DFT results

1. epsilon-OTi, +1.5% biaxial strain in the (0001) plane: GFN1-xTB (tight binding) cell volume per atom 10 Å3/atom; vs experiment: unstrained OTi (Fm-3m): volume 9.89 Å³/atom (diffraction)
2. Ti2Rh (I4/mmm), at 2.5 GPa: PBEsol cell volume per atom 15 Å3/atom